With a Pourbaix diagram (r2SCAN+rVV10, with tabulated energies of ions and oxides), we obtain for AgHgKSeTe (space group Cmc2_1, No. 36) a maximum percentage of non-O, non-H atoms lost to dissolution or gas evolution at pH 7 from −0.7 to 0.7 V of 60 %, a PBR based on oxygen-containing solid products at the largest decomposition driving force (pH 7, −0.7 to 0.7 V) of 0.0 and a max. ΔG_pbx (pH 7, −0.7 to 0.7 V) of 0.46 eV atom⁻¹.

Calculations on Cr2O5Te (space group Ama2, No. 40) with r2SCAN+U yield an atomic volume of 12.5 Å³/atom.

Calculations on GeSi5W3 (space group I4mm, No. 107) with r2SCAN yield a heat of formation of -0.23 eV atom⁻¹.

With r2SCAN, we obtain for Ag3F2 (silver fluoride) (space group C2/m, No. 12) an atomic volume of 16.1 Å³/atom.

With r2SCAN+U, we obtain for LiCrO2 (lithium chromium oxide) (space group Cmc2_1, No. 36) a heat of formation of -2.39 eV atom⁻¹.

With r2SCAN, we obtain for NaLi2AlH6 (sodium lithium aluminum hydride) (space group P-1, No. 2) a magnetization M of 0.00 Bohr magnetons per atom.

With a fit to the RPA's screening (on r2SCAN's bands), we obtain for Br2Se2Sn3 (space group C2/m, No. 12) a screening parameter of 1.15 Å⁻¹.

Calculations on Nb3N4 (niobium nitride) (space group I-43d, No. 220) with r2SCAN yield a magnetization M of 0.00 Bohr magnetons per atom.